Computed values

| Formula | Space group | Case | Method | Remark | Result | expt. |
|---|---|---|---|---|---|---|
| CuAu-type copper indium diselenide | - | - | hybrid DFT (HSE06) | - | calculated smallest direct gap 0.693 eV | CuInSe2 (chalcopyrite, I-42d): band gap 1.04 eV (300 K) |
| W₃Cu | Immm | - | DFT-LDA | doubtful: it includes the strain energy of another functional's geometry | energy of formation 0.35 eV per atom | - |
| YHBrI | P6₃mc | uniaxial strain ∥ [0001]: +1% | PET-OMAD-S+D3(BJ) (machine-learned potential) | - | volume 22.4 Å³ per atom | - |
| MgCdTe₂ | Cm | - | hybrid DFT (HSE06) | - | calculated band gap 2.33 eV | - |
| SrAg2PbGe | C2 | - | PET-MAD-S 1.6 (machine-learned potential) | - | volume 24.7 Å³ per atom | - |
| LaNbO₄ (lanthanum niobate) | P4/nbm | - | hybrid DFT (HSE06) | - | calculated smallest direct gap 5.420 eV | LaNbO4 (C2/c): optical gap 4.35 eV (from a fit that allows for excitons, at an unstated temperature, by diffuse reflectance, on a powder) |
| scheelite lutetium niobate | I4₁/a | - | DFT-LDA | doubtful: it includes the strain energy of another functional's geometry | energy of formation -3.44 eV per atom | - |
| TaVNbRu | P4mm | - | hybrid DFT (HSE06) | without LO-TO splitting | top optical phonon 294 cm⁻¹ | - |
| Pb₂FeNbO₆ | P4/mmm | - | DFT (PBEsol) | doubtful | lowest optical phonon at the zone centre (negative if imaginary) -35.94 cm⁻¹ | - |
| RbCd₄P₂As | R3̄m | (0001) biaxial strain, ε = +1% | r2SCANh | - | calculated smallest direct gap 0.659 eV; energy relative to the unstrained cell 1.817 meV/atom; mean in-plane stress, positive in tension 1.101 GPa | - |
| 1T-hafnium diselenide | P3̄m1 | uniaxial strain ∥ [0001]: +0.5% | r2SCAN+D3(BJ) | - | energy relative to the unstrained cell 0.028 meV/atom; uniaxial stress, positive in tension 0.177 GPa | - |
| CeCoGe₃ | I4mm | - | DFT (r2SCAN) | doubtful | density of states within about 0.2 eV of the Fermi level 0.975 states/eV per atom | - |
| Sn4SiGe3 | Pmm2 | +4.5% shear strain between [001] and [100] | mBEEF | - | density of states within about 0.2 eV of the Fermi level 0.074 states/eV per atom | - |
| AlAg₂ | I4/mmm | - | DFT (PBEsol) | - | lowest optical phonon at the zone centre (negative if imaginary) 126.8 cm⁻¹ | - |
| V₂Ru₃Cu | P4/mmm | - | DFT (PBEsol) | - | energy of formation -0.15 eV per atom | - |
| LiZnP (lithium zinc phosphide) | F4̄3m | (111) biaxial strain, ε = -2% | DD-RSH-CAM | - | calculated smallest direct gap 2.728 eV | - |
| InAl₂NAs₂ | P3m1 | (0001) biaxial strain, ε = -1.5% | DFT (PBEsol) | - | volume 19.7 Å³ per atom | - |
| WAs₂ (tungsten diarsenide) | C2/m | (010) biaxial strain, ε = +2.4% | DFT (PBEsol) | - | density of states within about 0.2 eV of the Fermi level 0.432 states/eV per atom; energy relative to the unstrained cell 19.75 meV/atom; mean in-plane stress, positive in tension 7.279 GPa | - |
| Ru₂AlSi | Fm3̄m | uniaxial strain ∥ [110]: +0.5% | hybrid DFT (HSE06) | - | density of states within about 0.2 eV of the Fermi level 0.216 states/eV per atom; mean Fermi velocity 10.46 10⁵ m/s; energy relative to the unstrained cell 0.270 meV/atom; uniaxial stress, positive in tension 1.522 GPa | - |
| NiAgC₄N₄ | Cmcm | - | rVV10 | doubtful: two programs disagree under rVV10 | largest spin moment on one atom 0.503 μB | - |
| TiB₃N₄ | Pm | - | hybrid DFT (HSE06) | - | volume 7.7 Å³ per atom | - |
| rhombohedral Al4C3 | R-3m | -1.5% uniaxial strain along [1-100] | DFT (r2SCAN) | - | mean transverse strain 0.327 % | - |
| Hg₃ZnTe₄ | I4̄2m | - | DFT (r2SCAN) | without LO-TO splitting | top optical phonon 169 cm⁻¹ | - |
| LiSc₂NbO₆ | R3 | (0001) biaxial strain, ε = +1.5% | hybrid DFT (HSE06) | - | lattice constant a 5.350 Å; lattice constant c 14.29 Å; density 4.019 g/cm³; mean distance to the nearest neighbour 1.997 Å; shortest distance from O to its first shell of neighbours 1.909 Å; longest distance from O to its first shell of neighbours 2.221 Å | - |